strontium palladium arsenide (SrPd₂As₂) (space group I4/mmm, tetragonal); r²SCAN+rVV10; bulk modulus: 95 GPa
Ca₃P₁₄Si₈ (space group P2₁/c, monoclinic); DFT (r2SCAN); bulk modulus: 55 GPa
Fe11Ga13O32 (space group P-1); r²SCAN+U; bulk modulus: 199 GPa
σ-Ta2Al (space group P42/mnm); DFT (r2SCAN); bulk modulus: 185 GPa
thallium manganese fluoride (TlMnF₄) (space group C2/c, monoclinic); r²SCAN+U; bulk modulus: 38 GPa
Ta₃Mo₂Os intermetallic (space group P3̄m1, trigonal); DFT (r2SCAN); bulk modulus: 265 GPa
germanium(II) selenide (GeSe) (space group R3̄m, rhombohedral); DFT (r2SCAN); bulk modulus: 23 GPa [expt.: GeSe (Pnma): bulk modulus 37.9 GPa]
calcium neodymium nickel oxide (CaNdNiO₄) (space group I4mm, tetragonal); DFT (r2SCAN); bulk modulus: 166 GPa
magnesium germanium nitride (MgGeN₂) (space group I4̄2d, tetragonal); DFT (r2SCAN); bulk modulus: 164 GPa
AsBiMn₂O₆ (space group Pnma, orthorhombic); r²SCAN+U; bulk modulus: 90 GPa
MgMo3S4 (space group P-1); r²SCAN+rVV10; bulk modulus: 98 GPa
half-Heusler GeInLi (space group F4̄3m, cubic); DFT (r2SCAN); bulk modulus: 50 GPa